## Hg3AsS4Cl (P63mc)
r2SCAN+D4 results
formation energy per atom: -0.34 eV per atom

## pyromorphite (Pb5(PO4)3Cl)
HSE06+D3 results
formation energy per atom: -1.96 eV per atom

## chalcopyrite ZnGeP2
rVV10 results
formation energy per atom: -0.23 eV per atom
experimental value: formation enthalpy = -96.7 kJ/mol

## A15 Nb3Sn (Pm-3n)
r2SCAN meta-GGA results
formation energy per atom: -0.23 eV per atom
experimental value: NbSn0.3333 (alloy, Pm-3n): formation enthalpy = -21.59 kJ/mol (298 K, Knudsen effusion mass spectrometry at high temperature)

## CsIO3 (R3m, No. 160)
r2SCAN+D3 results
formation energy per atom: -1.06 eV per atom
experimental value: CsIO3 (phase not stated): formation enthalpy = -526.3 kJ/mol (298 K)

## calcite-type VBO3 (R-3c, No. 167)
r2SCAN meta-GGA results
formation energy per atom: -2.62 eV per atom

## HoIr (Pm-3m, No. 221)
vdW-DF3-opt2 results
formation energy per atom: -0.90 eV per atom
experimental value: formation enthalpy = -161 kJ/mol, or -0.836 eV/atom (298 K, high temperature calorimetry)

## Cr2O3 (R-3c)
optB86b-vdW results
formation energy per atom: -2.15 eV per atom
experimental value: formation enthalpy = -1134.7 kJ/mol (eskolaite, 298 K)

## BaGa4Se7 (Pc, No. 7)
DFT-LDA results
formation energy per atom: -0.85 eV per atom

## TmIn3 (Pm-3m, No. 221)
revTPSS results
formation energy per atom: -0.45 eV per atom

## K2Mn(SO4)2·2H2O (P-1, No. 2)
PBE0 results
formation energy per atom: -1.61 eV per atom
experimental value: K2Mn(SO4)2(H2O)2 (phase not stated): formation enthalpy = -743.7 kcal/mol (298 K)

## TeCl4 (C2/c)
optB88-vdW results
formation energy per atom: -0.80 eV per atom
experimental value: formation enthalpy = -324 kJ/mol, or -0.672 eV/atom (298 K)